Simulation summary

Q: What does PBEsol give for Rb2TaNbO6 (Imm2, orthorhombic)?
A: The conduction-band effective mass is 0.48 m0.

Task: estimate the r2SCAN result for InAl3As2P2 (Pm, monoclinic).
Answer: density 3.700 g/cm³, mean NN distance 2.409 Å, a 5.677 Å, unit cell dimension b 4.015 Å, c-axis lattice parameter 8.023 Å and cell angle beta (conventional cell) 90.11 deg

Task: estimate the MACE-MPA-0 (machine-learned potential) result for carbon dioxide-V.
Answer: C44 175.3 GPa, Poisson's ratio ν_H in the Hill approximation 0.148, isotropic aggregate V_P 9.823 km s⁻¹, isotropic aggregate V_S 6.315 km s⁻¹ and elastic-constant Debye temperature T_D 1031 K
Measurements on CO2 (Pa-3) find a Poisson's ratio of 0.26 (80 K), a longitudinal speed of sound of 2.9 km/s (80 K, sound velocity measurement by Yamashita and Kato), a transverse speed of sound of 1.65 km/s (80 K, sound velocity measurement by Yamashita and Kato) and a Debye temperature of 151.8 K (calorimetric, low-temperature limit).

Task: estimate the r2SCAN+D3(BJ) result for VAsO5 (P4/nmm).
Answer: E_form -1.87 eV per atom

Task: estimate the vdW-DF3-opt2 result for SnGe3 (R3m, rhombohedral).
Answer: DOS within ~0.2 eV of E_F 0.069 states/eV per atom

Task: estimate the r2SCAN result for Ba4Ni (Fdd2) (-1% biaxial strain in the (001) plane).
Answer: maximum distance from Ni to its first-shell neighbors 3.156 Å and strain along the (001) plane normal 0.984 %

Task: estimate the TASK result for Cr3Ge (Fm-3m, cubic) (+1% equibiaxial strain in (111), other strain components zero).
Answer: calculated bandgap 0.00 eV
In the lab, unstrained Cr3Ge (A15, Pm-3n) shows a band gap of 0 eV (a metal, no gap).

Q: What does r2SCAN give for Y6ScInN8 (C2/m, monoclinic)?
A: The smallest first-neighbour distance of scandium is 2.335 Å and the maximum distance from Sc to its first-shell neighbors is 2.350 Å.

Q: What does PBEsol give for L12 CoNi3 (remark: doubtful)?
A: The DOS within ~0.2 eV of E_F is 1.510 states/eV per atom and the avg. Fermi velocity v_F is 2.096 10⁵ m/s.

Task: estimate the MACE-MPA-0 (machine-learned potential) result for MgCu2TiSe4 (I-4, tetragonal).
Answer: E_form -0.72 eV per atom

Q: What does r2SCAN give for InSnBi (Pnma, orthorhombic) (+1.5% equibiaxial strain in (010), other strain components zero)?
A: The DOS within ~0.4 eV of E_F is 0.526 states/eV per atom.

Q: What does PBEsol give for AgLi2LaBi2 (P-3m1, trigonal)?
A: The Voigt–Reuss–Hill shear modulus is 14.83 GPa, the E_VRH is 40.39 GPa, the C11 is 92.46 GPa, the C12 is 24.85 GPa, the C13 is 30.43 GPa and the C33 is 81.02 GPa.

Task: estimate the LDA result for Cs2PtTe2 (Immm, orthorhombic) (remark: doubtful: it includes the strain energy of another functional's geometry).
Answer: E_form -0.85 eV per atom

Q: What does HSE06+BSE give for Ca2CdO3 (C2/c, monoclinic)?
A: The n_BSE(589 nm) is 2.127.

Q: What does HSE06 give for CdGa3 (Cmmm, orthorhombic)?
A: The calculated bandgap is 0.00 eV.

Q: What does WC give for Cd5ZnSSe5 (P3m1, trigonal)?
A: The calculated bandgap is 0.60 eV.

Q: What does r2SCAN give for MgMnMo2O8 (P2) (+1% biaxial strain in the (010) plane)?
A: The conduction-band effective mass is 1.55 m0.

Q: What does PBEsol give for NbCu2Co (P4/mmm)?
A: The density is 9.155 g/cm³, the mean NN distance is 2.444 Å, the a is 3.456 Å, the c-axis lattice parameter is 4.235 Å and the average distance from the Cu site to its 12 nearest neighbors is 2.637 Å.

Q: What does rVV10 give for Sn2H2Cl4 (P2_1/c, monoclinic)?
A: The cell volume per atom is 24.5 Å³/atom.

Task: estimate the HSE06 result for Sr2YScAg4Zn4 (C2/m, monoclinic).
Answer: cell volume per atom 23.5 Å³/atom

Q: What does PBEsol give for RaCrS2 (P4/nmm, tetragonal) (+1.5% biaxial strain parallel to (001))?
A: The strain energy E_s is 4.960 meV/atom and the mean in-plane stress σ_∥ (positive = tensile) is 2.227 GPa.

Q: What does r2SCAN give for V2MoGe2 (P4/mbm, tetragonal)?
A: The DOS within ~0.2 eV of E_F is 0.808 states/eV per atom, the Voigt–Reuss–Hill shear modulus is 95.70 GPa, the E_VRH is 246.2 GPa, the C11 is 322.4 GPa, the C12 is 179.8 GPa and the C13 is 123.0 GPa.

Q: What does PET-OMAD-S (machine-learned potential) give for Zr2TaNbGe2 (Immm, orthorhombic) (-2.4% biaxial strain parallel to (001))?
A: The strain energy E_s is 19.46 meV/atom and the mean in-plane stress σ_∥ (positive = tensile) is -7.453 GPa.

Q: What does HSE06 give for CrCo4Ga3 (P4/mmm)?
A: The DOS within ~0.2 eV of E_F is 0.326 states/eV per atom, the electron spin polarization in an energy window around E_F is -13.14 % and the largest single-site spin moment (m_max) is 1.975 μ_B.

Task: estimate the PBEsol result for BAl3As2P2 (Pm, monoclinic) (remark: without LO-TO splitting).
Answer: maximum zone-center phonon frequency (no LO-TO splitting) 650 cm^-1

Q: What does PBEsol give for NaSr2Fe2N3 (C2/c) (-4.5% uniaxial strain along [100]) (remark: doubtful: the gap is so narrow that the bands may be inverted)?
A: The reciprocal of the direction-averaged inverse hole effective mass is 0.888 m0.

Task: estimate the r2SCAN result for magnesium hexafluorostannate (Fm-3m, cubic).
Answer: cell volume per atom 15.2 Å³/atom

Task: estimate the HSE12s result for SbN9 (R-3) (at 2 GPa).
Answer: calculated bandgap 3.56 eV

Task: estimate the PBEsol result for VAg3 (I4/mmm) (remark: not the ground state).
Answer: calculated bandgap 0.00 eV

Task: estimate the PBEsol result for InAl3N4 (Pm, monoclinic) (+1% biaxial strain parallel to (001)).
Answer: total (electronic + ionic) dielectric constant 9.7

Task: estimate the r2SCAN0 result for CsInS2 (R-3m, rhombohedral) (in the CsScS2 lattice).
Answer: calculated direct gap E_g,dir 4.319 eV

Task: estimate the r2SCAN+D3(BJ) result for HfTa2S2Se4 (P3m1, trigonal).
Answer: a 3.471 Å, c-axis lattice parameter 19.63 Å, density 7.465 g/cm³ and mean NN distance 2.579 Å